Computed values

LDA (VWN) run on Hf4C3Se in Cmmm finished: DOS near EF (about ±0.2 eV) = 0.261 states/eV per atom
HSE06+D3 run on COSe in R3m finished: computed band-gap energy = 5.30 eV
revTPSS run on tetragonal CsPbBr3 finished: mean atomic volume = 41.1 Å3/atom [experiment: CsPbBr3 (Pnma): volume = 39.83 Å³/atom (diffraction)]
LDA run on CaTiN2 in Pmmn (remark: doubtful: it includes the strain energy of another functional's geometry) finished: ΔEf = -1.78 eV/atom
mTASK run on ZrNbFe2P2 in Pmn2_1, sheared by +4.5% between the [001] and [010] axes (remark: doubtful: the average over energy may be far from the value at the Fermi level itself, and can even change the other way) finished: DOS near EF (about ±0.4 eV) = 0.535 states/eV per atom
r2SCAN run on Ta8Re in I4/mmm (remark: without LO-TO splitting) finished: maximum zone-center phonon frequency (no LO-TO splitting) = 168 1/cm
PBEsol+D4 run on CsHS in P21/m finished: electron effective mass m* = 0.40 m₀
PBEsol run on Ba5Hf4O13 in I4/mmm finished: electron effective mass m* = 0.48 m₀
MACE-MPA-0 (machine-learned potential) run on ordered Mg0.4Cd0.6S0.6Se0.4 in Imm2, [001] axis strained by +1%, remaining dimensions unchanged finished: total energy per atom referenced to zero strain = 0.482 meV per atom, σ_uniaxial (tensile > 0) = 0.580 GPa
r2SCAN run on Au7Zn2 in P-31m, using the Au7Ni2 cell parameters finished: average nearest-neighbor distance = 2.738 Å, average of the 12 shortest interatomic distances from the Zn site = 2.799 Å
HSE06 run on Sc2Te3 in Fddd, at a pressure of 1 GPa finished: a = 8.226 Å, length of lattice vector b = 11.62 Å, cell parameter along the c axis = 24.59 Å, crystallographic density Dx = 5.343 g/cc, average nearest-neighbor distance = 2.894 Å, minimum distance from Sc to its nearest neighbors = 2.890 Å [experiment: Sc2Te3 (Fddd): a = 8.222, b = 11.629, c = 24.608 Å (298 K, diffraction, on the paper's own axes); Sc2Te3 (phase not stated) at ambient pressure: density = 5.29 g/cm³]
r2SCAN run on Mo2W2PdPt7 in Pmm2, +1.5% equibiaxial strain in (001) finished: DOS near EF (about ±0.4 eV) = 0.554 states/eV per atom, total energy per atom referenced to zero strain = 11.91 meV per atom, average in-plane stress (tensile positive) = 8.242 GPa
PBEsol run on NaCd2AlTe4 in I-42m finished: crystallographic density Dx = 4.787 g/cc, average nearest-neighbor distance = 2.718 Å, a = 6.724 Å, cell parameter along the c axis = 12.05 Å, average of the 4 shortest interatomic distances from the Na site = 2.996 Å
PET-OMat-S (machine-learned potential) run on MnBi2O6 in P-31m (remark: without LO-TO splitting) finished: maximum zone-center phonon frequency (no LO-TO splitting) = 518 1/cm
PBEsol run on AuAg2Sn4 in C2/m, -1.5% equibiaxial strain in (001) finished: mean atomic volume = 22.5 Å3/atom
r2SCAN run on TaRu2Al5 in I4/mmm, at 6 GPa finished: mean atomic volume = 14.3 Å3/atom
r2SCAN run on Cd3PdGa3Sn2 in P-62m finished: mean atomic volume = 21.5 Å3/atom
HSE06 run on NbSn2S5Se in P3m1 finished: DOS near EF (about ±0.2 eV) = 0.198 states/eV per atom
MN15-L run on Mn4FeAl5 in P4/mmm (remark: doubtful) finished: net spin moment = 0.22 μB/atom
PBEsol run on Gd3AlO in P-4m2, at a pressure of 6 GPa finished: net spin moment = 0.00 μB/atom
WC run on Ag6CdGa in P4/mmm finished: mean atomic volume = 16.9 Å3/atom
PBEsol run on In2O3 in C2/m, -3% equibiaxial strain in (001) finished: electron effective mass m* = 0.13 m₀ [experiment: unstrained In2O3 (Ia-3): electron mass = 0.3 m_e (crystalline)]
SCAN run on Cu2MnCl4 in I-4 (remark: doubtful: it includes the strain energy of another functional's geometry) finished: ΔEf = -0.94 eV/atom
PBEsol run on ecandrewsite (ZnTiO3), +1% equibiaxial strain in (0001) finished: mean atomic volume = 10.4 Å3/atom